Computed values

According to r²SCAN, YTaO4 in I-4m2 has a cell volume per atom of 14.7 Å3/atom. When YTaO4 (P2/c) is measured, the volume is 12.22 Å³/atom (diffraction).
At the PET-OMat-S (machine-learned potential) level, ordered Zr0.25Hf0.75N in C2/m, no. 12 shows a lowest zone-center optical phonon frequency (negative if imaginary) of 114.1 cm^-1.
At the PET-OMAD-S (machine-learned potential) level, K2ZrMoS6 in P4/mmm, no. 123 (external pressure of 6 GPa) shows a cell volume per atom of 21.3 Å3/atom.
According to TPSS, SrAl2Si2 in P-3m1, no. 164 (external pressure of 3 GPa) has a D(E) averaged from about 0.2 eV below to about 0.2 eV above EF of 0.138 states/eV per atom.
At the LDA level, ordered CdS0.8Te0.2 in R-3m, no. 166 shows a calculated band gap Eg of 0.00 eV. In experiments on CdS0.8Te0.2 (alloy), the optical gap is 2.0 eV (film, direct allowed transition, Tauc plot).
According to Stillinger-Weber (force field), CdHgS2 in R3m (-0.5% uniaxial strain along [11-20]) has a cell volume per atom of 24.9 Å3/atom.
According to PBE+U, SrFe3V4O12 in C2/m has an E_form of -2.28 eV/atom.
According to GGA-PBE, ordered CdS0.5Se0.5 in P-4m2, no. 115 (under uniaxial strain of -2% in the [100] direction) has a lattice parameter c of 6.153 Å, a ρ_calc of 5.030 g/cm^3, a ⟨dNN⟩ of 2.600 Å, a minimum distance from Cd to its nearest neighbors of 2.576 Å, a distance from Cd to its farthest first-shell neighbor of 2.667 Å and a mean transverse normal strain of 0.682 %.
According to GGA-PBE, YPt2Ga2 in I4/mmm, no. 139 has a D(E) averaged from about 0.2 eV below to about 0.2 eV above EF of 0.496 states/eV per atom.
According to PET-OMAD-S (machine-learned potential), ordered Cd0.8Hg0.2S in P3m1, no. 156 (under uniaxial strain of +0.8% in the [0001] direction) has an E_strain of 0.357 meV/atom and a uniaxial stress (tension positive) of 0.553 GPa.
According to RPBE, Ta2W2S5Se3 in Cm, no. 8 (remark: doubtful: it includes the strain energy of another functional's geometry) has an E_form of -0.69 eV/atom.
At the GGA-PBE level, Co3B in P-3m1, no. 164 shows a mean Fermi velocity ⟨vF⟩ of 2.935 10⁵ m/s, a DOS spin polarization near EF of -50.72 %, a max. atomic spin moment ms of 1.674 μ_B, a direction-averaged Drude plasma frequency of 5.602 eV, an ab-plane unscreened plasma frequency of 5.720 eV and an intraband plasma frequency ωp (E ∥ c) of 5.359 eV. Experiment gives Co3B (Pnma) an ordered moment of 1.116 μB (for Co, saturation magnetization).